K₂Mn(SO₄)₂·2H₂O [#2]; HSE06+D3 (remark: D3 may have made this false; in its own antiferromagnetic order); net moment 0.00 μB per atom
tetragonal O₄PTb; r²SCANh; highest phonon at Γ with LO-TO splitting 1201 cm⁻¹
yellow ClIn; vdW-DF2; theoretical least direct gap 2.20 eV
1:2 ordered perovskite Ba₃MgO₉Ta₂; rVV10; lattice constant a 5.836 Å; lattice constant c 7.172 Å [expt.: a = 5.774, c = 7.094 Å (diffraction)]
CoBr2 [P-3m1], on the r2SCAN+U+rVV10 structure; HSE06; theoretical band gap 3.56 eV [expt.: CoBr2 (P-3m1): band gap = 3.0 eV (film, 1 layer, scanning tunnelling spectroscopy)]
B₃Ca₅FO₉ [#8]; PBEsol; volume 12.4 Å³ per atom [expt.: volume = 12.59 Å³/atom (diffraction)]
CeRu₄Sb₁₂ [#204]; r²SCAN+D3; spin moment of Ce 1.03 μB
Ba2InSbSe5 [Cmc21]; HSE06, corrected for spin-orbit coupling; theoretical least direct gap 2.01 eV